| formula | space group | system | theory | remark | result | observed |
|---|---|---|---|---|---|---|
| 3C-SiC | F-43m | - | GGA-PBEsol | - | volume 10.5 Å³ per atom | volume = 10.35 Å³/atom (diffraction) |
| rosiaite-type CaSb2O6 | - | N-for-O substitution (N_O), 16.7% N | GGA-PBE | doubtful | calculated widest gap near the Fermi level 1.151 eV | undoped CaSb2O6 (layered structure, P-31m): band gap = 3.6 eV |
| Cd4S2TeSe | Pmm2 | Sb-for-Se substitution (Sb_Se), 1 in 4 | GGA-PBEsol | doubtful: the moment doesn't fit the electron count, so bands are partly filled on this k-mesh | net spin moment of the cell 0.777 μB; largest spin moment on one atom 0.158 μB | - |
| Ag3In2Sn | P4/mmm | Li-for-Ag substitution (Li_Ag) (next to 4 Ag and 8 In), 8.33% Li | GGA-PBEsol | - | density of states within about 0.4 eV of the Fermi level 0.344 states/eV per atom | - |